DFT results

DFT (PBEsol) predicts that Zn2Pd2Ca in I4/mmm, tetragonal has a calculated energy gap of 0.00 eV.
hybrid DFT (HSE06) gives As substituting for P in Ag3PO4 in R3c (1 in 8) a calculated largest gap near EF of 1.932 eV and a calculated E_gap (HOMO-LUMO) of 1.932 eV.
DFT (r2SCAN) predicts that Se_S (site 5 of 8) in WNb2TaS8 in R3m, rhombohedral (1 in every 24 substituted) has a DOS near EF (about ±0.4 eV) of 0.507 states/eV per atom.
MACE-MPA-0 (machine-learned potential) predicts that the NpAsTe (100) surface in P4/nmm, tetragonal (d_slab = 6.1 Å) has a specific surface energy of 0.97 J m-2.
hybrid DFT (HSE06) gives the (110) surface of Sr3In4Ge2 in C2/m (8.6 Å film) a DOS near EF (about ±0.2 eV) of 0.329 states/eV per atom.
DFT (r2SCAN) predicts that Zn_Fe in Al3FeSi2 in Pbcn, orthorhombic (1 in every 4 substituted) has an a-axis lattice constant of 6.021 Å, a lattice parameter b of 6.011 Å, a cell length c of 9.736 Å, a mean distance between the dopant and its 10 nearest neighbours of 2.624 Å and a relative change in volume per atom of 3.262 %.
hybrid DFT (HSE06) gives a neutral Zn-on-Ca antisite (site 1 of 2) in Ca3ZnO4 in Pmn21 (32-atom cell) a calculated largest gap near EF of 3.701 eV and a calculated E_gap (HOMO-LUMO) of 3.701 eV.
DFT (PBEsol) gives Ni6PdCo3 in P21/m, monoclinic a V/N of 10.9 Å3/atom.
TASK predicts that a (11-20) film of ZnAlPS (about 13 Å thick (on the ordered crystal's own axes), with N for the outermost P) has an E_vac − E_CBM of 2.47 eV.
hybrid DFT (HSE06) gives neutral V_Sc (14-fold site) in CuIr2Sc3 in Cmmm, orthorhombic (24-atom host supercell) a DOS near EF (about ±0.4 eV) of 0.403 states/eV per atom.
BLYP gives the (101) surface of MoCo3Al2 in P4/mmm (13.1 Å film) a WF of 3.49 eV.
DFT (PBEsol) gives V12As3P in Fm-3 a V/N of 12.6 Å3/atom.
DFT (r2SCAN) gives Cu3TlS2 in C2/m, monoclinic a minimum nearest-neighbour distance of 2.221 Å.
DFT (r2SCAN) gives the BiAuMgTe3 (110) surface in P21/m, monoclinic (d_slab = 7.8 Å) a calculated energy gap of 1.31 eV.
DFT (r2SCAN) gives the Ga2PdRu (110) surface in Fm-3m, cubic (d_slab = 6.4 Å) (remark: doubtful) a DOS near EF (about ±0.2 eV) of 0.522 states/eV per atom.
vdW-DF2 predicts that V2MgO4 in I41/amd, tetragonal (remark: not the ground state) has a DOS near EF (about ±0.4 eV) of 0.581 states/eV per atom, a degree of spin polarisation around EF of 91.20 % and a maximum local spin moment of 1.825 μ_B. Experiment gives it an ordered moment of 0.7 μB (for V, neutron diffraction).